First-principles data

Formula	Symmetry	Case	Functional	Remark	Result	observed
orthorhombic Fe2Ge8MnNi	Immm	-	SevenNet-l3i5 (machine-learned potential)	without LO-TO splitting	top zone-centre optical mode 322 1/cm	-
orthorhombic O2S	Aea2	at 2 GPa	PET-MAD-S 1.6+D3(BJ) (machine-learned potential)	-	average volume per atom 15.5 Å3/atom	O2S (Aea2) at ambient pressure: volume = 18.45 Å³/atom (143 K, diffraction)
cubic AuPbSb	F-43m	on the lattice of AuSnSb	OFR2	-	density of electronic states g(E) within roughly 0.2 eV on either side of the Fermi level 0.272 states/eV per atom; Fermi-surface average of vF 7.080 10⁵ m/s	-
tetragonal AuV	P4/mmm	+3% uniaxial strain along [001], other dimensions held	DFT-r2SCAN	doubtful	⟨dNN⟩ 2.724 Å; minimum distance from Au to its nearest neighbors 2.724 Å	-
tetragonal Fr2H4Pd	I4/mmm	-	PET-MAD-S 1.6 (machine-learned potential)	-	C44 3.59 GPa; VRH Poisson's ratio 0.357; longitudinal acoustic velocity (polycrystalline average) 1.778 km/s; transverse elastic wave velocity in the polycrystal 0.839 km/s; Debye temperature ΘD from the average sound velocity 93.53 K	-
monoclinic ordered GaTe0.25Se0.75	Cm	-	PBEsol+D3	-	conduction-band effective mass 0.14 m0	-
Ta2Ru5Co	P4/mmm	-3% biaxial strain in the (100) plane	DFT-r2SCAN	-	density of electronic states g(E) within roughly 0.2 eV on either side of the Fermi level 1.027 states/eV per atom; E_strain 29.71 meV per atom; mean biaxial stress (tension positive) -11.36 GPa	-
monoclinic ordered MnTe0.375Se0.625	Cm	-	SOGGA	not the ground state; doubtful: it includes the strain energy of another functional's geometry	formation energy per atom -0.06 eV/atom	-
orthorhombic FeMnNiPt	Pmmm	at 3 GPa	DFT-PBEsol	-	longest Pt–neighbour distance in the first coordination sphere 2.590 Å; volumetric strain -1.395 %	-
monoclinic AsIn3S3	Cm	-	DFT-HSE06	-	lattice parameter a 13.81 Å; unit-cell parameter b 4.080 Å; cell parameter along the c axis 7.158 Å; D_calc 4.311 g cm⁻³; ⟨dNN⟩ 2.469 Å; β angle of the conventional unit cell 100.1 °	-
tetragonal CoGa8La2	P4/mmm	-	MACE-MPA-0 (machine-learned potential)	-	formation energy per atom -0.46 eV/atom	-
GeS2	Ibam	-	MS1	-	conduction-band effective mass 0.63 m0	-
monoclinic Ba2Cu2La2S3Se3	Pm	-	DFT-HSE06	-	theoretical electronic band gap 1.74 eV	-
hexagonal KLuO2	P6_3/mmc	at 5 GPa	DFT-PBEsol	-	average volume per atom 14.2 Å3/atom	-
GeSiO3	Pm-3m	-	DFT-HSE06	-	formation energy per atom -1.73 eV/atom	-
InGeO3	P-31m	-	SevenNet-l3i5 (machine-learned potential)	-	formation energy per atom -1.48 eV/atom	-
monoclinic AlLa2O6Sc	C2/m	-	evGW0@r2SCAN	-	theoretical electronic band gap 5.89 eV	-
rhombohedral AlCoSr2	R3m	-	DFT-PBEsol	-	formation energy per atom -0.02 eV/atom	-
tetragonal MoTi3	I4/mmm	-	rVV10	doubtful: it includes the strain energy of another functional's geometry	ΔE relative to Immm 97.35 meV per atom	-
tetragonal AgTaZn6	P4/mmm	-	DFT-HSE06	doubtful: it includes the strain energy of another functional's geometry	formation energy per atom 0.02 eV/atom	-
tetragonal O6Ta2Zn	P4_2/mnm	-	N12-SX	-	theoretical Eg^dir 4.679 eV	O6Ta2Zn (Pbcn): band gap = 4.36 eV
monoclinic Cd2PSb3Sn2	C2	+1.2% biaxial strain in the (001) plane	SOGGA	-	average volume per atom 31.6 Å3/atom	-
rhombohedral Ge2Si3Sn2	R3m	-1.6% biaxial strain in the (0001) plane	BEEF-vdW	-	theoretical electronic band gap 0.00 eV	-
NaRuO3	P21/c	-	r2SCAN0	doubtful	theoretical Eg^dir 1.157 eV	-